Simulation summary

Hf2TiC3 (space group P-3m1); DFT (r2SCAN); volume 11.7 Å³/atom
LiAgGa2Te4 (space group I-4); hybrid DFT (HSE06); volume 30.4 Å³/atom
CuMg2AlSe4 (space group I-4); DFT (r2SCAN); volume 23.9 Å³/atom
CsCOF3 (space group P21/c); r²SCAN+rVV10; volume 17.1 Å³/atom
TbTiO3Cl (space group C2/m); DFT (r2SCAN); volume 15.0 Å³/atom
La12Bi3AsO28 (space group C2/m); r²SCANh; volume 15.5 Å³/atom
Ga (space group Fm-3m), no spin; DFT (r2SCAN); volume 17.8 Å³/atom [measured: Ga (Cmcm): volume = 18.68 Å³/atom (257 K, diffraction)]
Hf2TiN2 (space group R-3m); DFT (r2SCAN); volume 13.0 Å³/atom
YCoC (space group P42/mmc); r²SCAN+rVV10; volume 15.2 Å³/atom
La2Pt3GaSi4 (space group Ibam); DFT (r2SCAN); volume 18.4 Å³/atom
Sr2Zn3As2O2 (space group I4/mmm); hybrid DFT (HSE06); volume 17.7 Å³/atom
SnMoO2 (space group C2/m); HSE06+D3; volume 14.2 Å³/atom
Cs3Bi2Br9 (space group P-3m1); r²SCAN+rVV10; volume 37.8 Å³/atom [measured: volume = 38.79 Å³/atom (diffraction)]
ScAsS (space group Pnma); DFT (r2SCAN); volume 18.2 Å³/atom
Ag8Mg3PdGa4F28 (space group P1); DFT (r2SCAN); volume 13.1 Å³/atom
Mg2Ni4C (space group Fd-3m); DFT (r2SCAN); volume 11.3 Å³/atom